Calculated properties

Formula  Symmetry  Method  Incompressibility [GPa]  measured
AlGeTe₃  P3̄1m, trigonal  r2SCAN+rVV10  29  -
HfSb  P2₁3, cubic  r2SCAN  117  -
Lu3Rh2In3  P-62m  r2SCAN  93  -
LaAlGe  I41md  r2SCAN  76  -
Co₇NiSi₁₆  Fm3̄m, cubic  r2SCAN  196  -
Cu₂CdIn₂Se₅  Cm, monoclinic  r2SCAN  59  -
GeNbTe6  Pm  r2SCAN  25  -
HfPd₂Al₅  I4/mmm, tetragonal  r2SCAN  134  -
Zr₂Se  P6₃/mmc, hexagonal  r2SCAN  112  -
FeGa₄  Im3̄m, cubic  r2SCAN  89  -
La₃Ni₂B₂N₃  I4/mmm, tetragonal  r2SCAN  153  -
InGa₂N₃  Cmc2₁, orthorhombic  r2SCAN  176  -
Y₄PuSe₅  Immm, orthorhombic  r2SCAN  80  -
La₃BiO₆  P2₁/m, monoclinic  r2SCAN  91  -
Fe₅CoGa₂  Pbam, orthorhombic  r2SCAN  166  -
zircon-type scandium vanadate  -  r2SCAN  165  bulk modulus = 178 GPa (zircon, 300 K, high-pressure powder XRD)
HgCd2  I4/mmm  r2SCAN  49  -
ordered TiGe₀.₂₅Si₁.₇₅  I2₁2₁2₁, orthorhombic  r2SCAN  146  -
Nb₂CP MAX phase  -  r2SCAN  233  -
CuBC4N4  P-43m  r2SCAN  68  -
ScCu₂Al  Fm3̄m, cubic  r2SCAN  119  -
Ti₃O₄  I4/mmm, tetragonal  r2SCAN  233  -
CrO₃ (chromium trioxide)  Ama2, orthorhombic  r2SCAN+rVV10  23  -
Ba₂Ga₃Ge  Fmmm, orthorhombic  r2SCAN  45  -